Computed values

At the HSE06 hybrid DFT level, a two-dimensional structure of NiO (nickel monoxide) shows a largest atomic spin magnetic moment of 0.000 μ_B.
Experiment gives ZnS (P63mc) a bulk modulus of 76 GPa (single crystal). According to PET-OMat-S (machine-learned potential), wurtzite ZnS (P63mc) has a bulk modulus B of 73 GPa.
According to PBE+D3(BJ), orthorhombic Al₂Se₂ClBr (Pmm2) (+1.2% biaxial strain in the (001) plane) has a largest Al–ligand distance in the first coordination shell of 2.624 angstrom and a strain component in the direction normal to (001) of -0.740 %.
At the PET-OMat-S (machine-learned potential) level, defect chalcopyrite CdAl2Te4 (I-4) (-3% biaxial strain in the (001) plane) shows an atomic volume of 32.8 Å3/atom.
According to DFT (PBE), monoclinic strontium palladium zinc silicide (Sr₂PdZnSi₆) (Cm) (at 15 GPa) has a largest Si–ligand distance in the first coordination shell of 2.436 angstrom and a volume change of -13.26 %.
At the GFN1-xTB (tight binding) level, rhombohedral GeSiC₂ (R3m) (at 2 GPa) shows an atomic volume of 12.7 Å3/atom.
According to DFT (PBEsol), tetragonal strontium hafnium zirconium oxide (Sr₃HfZr₂O₉) (P4/mmm) (+2% uniaxial strain along [001], other dimensions held) has an electron band mass of 0.50 mₑ.
According to r2SCAN+D3(BJ), SnAl2 (Immm) (+1.6% biaxial strain in the (010) plane) has a DOS near E_F (about ±0.2 eV) of 0.438 states/eV per atom and an average electron speed at the Fermi level of 14.65 10⁵ m/s.
According to DFT (PBEsol), monoclinic Bi₄NO₄Br (C2/m) (-4.5% uniaxial strain along [010]) has a ΔE vs. the undeformed cell of 15.08 meV atom⁻¹ and a σ (uniaxial, tension positive) of -5.957 GPa.
At the MACE-MPA-0 (machine-learned potential) level, trigonal yttrium lutetium oxide (YLuO₃) (P3m1) (remark: without LO-TO splitting) shows a maximum zone-center phonon frequency (no LO-TO splitting) of 493 cm-1.
According to DFT (PBE), cubic intermetallic TmYAg₂ (Fm-3m) (+0.75% biaxial strain in the (111) plane) has an atomic volume of 24.5 Å3/atom.
At the DFT (PBEsol) level, trigonal Cd₂ZnS₂Se (P3m1) shows a formation energy from the elements of -0.62 eV per atom.
Experimentally, unstrained La2O3 (Ia-3) has a volume of 18.62 Å³/atom (diffraction). According to MACE-MPA-0 (machine-learned potential), hexagonal La₂O₃ (lanthanum(III) oxide) (P6/mmm) (-2% biaxial strain in the (0001) plane) has an atomic volume of 22.2 Å3/atom.
According to PBE+SOC, trigonal PbAlGeH (P3m1) (+1.5% uniaxial strain along [0001]) has a DOS near E_F (about ±0.2 eV) of 0.139 states/eV per atom.
At the DFT (PBEsol) level, alpha-Sn2P2O7 (P21/c) (+3% biaxial strain in the (001) plane) shows a calculated electronic band gap of 3.36 eV.
According to DFT (PBE), orthorhombic Cs₂NbPAs (Immm) has a formation energy from the elements of -0.05 eV per atom.
At the r2SCAN meta-GGA level, cubic MnAl (manganese aluminum) (Pm-3m) shows a magnetization M of 1.65 μB/atom.
According to DFT-LDA, Zr₂AlC MAX phase has a DOS near E_F (about ±0.2 eV) of 0.341 states/eV per atom.
According to DFT (PBE), a sheet of NiFePBr has a DOS near E_F (about ±0.2 eV) of 0.624 states/eV per atom.
In experiments on CuZn (Pm-3m), the volume is 12.77 Å³/atom (diffraction). At the DFT (PBEsol) level, β-brass (CuZn) (Pm-3m) shows an atomic volume of 12.2 Å3/atom.
According to SevenNet-l3i5 (machine-learned potential), hexagonal Na₄CaCS (P-6m2) has an isotropic shear modulus μ (Hill approximation) of 5.93 GPa, a Young's modulus E in the Hill approximation of 16.79 GPa, an elastic constant C11 of 45.91 GPa, an elastic constant C12 of 41.75 GPa, an elastic constant C13 of 17.58 GPa and an elastic constant C33 of 55.07 GPa.
At the PBE0 level, Ti3N2O3 (Cmcm) (on the lattice of Zr3N2O3) shows a calculated minimum direct band gap of 4.016 eV.
According to GFN1-xTB (tight binding), Si2GeSn (P-4m2) (+2.4% biaxial strain in the (001) plane, other dimensions held) has a lowest optical-branch frequency at the BZ center (negative for an imaginary mode) of 57.60 cm-1.
At the PBE0@PBE level, tetragonal hafnium zirconium selenide (HfZr₃Se₈) (P-4m2) (at 1.5 GPa) (remark: doubtful: the step to a band edge, which was taken from another method's bands, may not hold here) shows a calculated electronic band gap of 1.69 eV.
At the GW (G0W0 from PBE) level, monoclinic In₂Al₂S₃Se (Pm) (-1.5% biaxial strain in the (010) plane) shows a calculated minimum direct band gap of 2.361 eV.
At the SevenNet-0 (machine-learned potential) level, monoclinic InGaScAlO₆ (Cm) shows an atomic volume of 12.1 Å3/atom.
According to DFT (PBE), Pd2AuAg (Fm-3m) (remark: doubtful) has a DOS near E_F (about ±0.2 eV) of 0.525 states/eV per atom and an average electron speed at the Fermi level of 3.656 10⁵ m/s.
According to DFT (PBE), orthorhombic magnesium zinc oxide (MgZn₂O₃) (Cmc2₁) (+1% biaxial strain in the (010) plane) has a lattice parameter a of 3.332 angstrom, a unit-cell parameter b of 16.87 angstrom, a unit-cell edge length c of 5.311 angstrom, a density of 4.517 g cm⁻³, an avg. NN distance r_NN of 1.999 angstrom and a shortest O nearest-neighbour distance of 1.988 angstrom.
According to PBE+D4, trigonal gold copper iodide (AuCu₂I₃) (P3m1) (+2.4% uniaxial strain along [11-20]) has an atomic volume of 29.3 Å3/atom.
According to PET-MAD-S 1.6 (machine-learned potential), Ag5Al3Sb4 (Pmm2) has an atomic volume of 21.1 Å3/atom.
At the PW91 level, a two-dimensional structure of Ge₂MoCrTe₆ (+0.5% uniaxial strain in its plane, at right angles to a shortest lattice vector) shows an ionization potential (IP) of 5.13 eV.
According to r2SCAN meta-GGA, orthorhombic strontium vanadium tantalum oxide (SrV₂Ta₂O₉) (Cmc2₁) has a magnetization M of 0.29 μB/atom.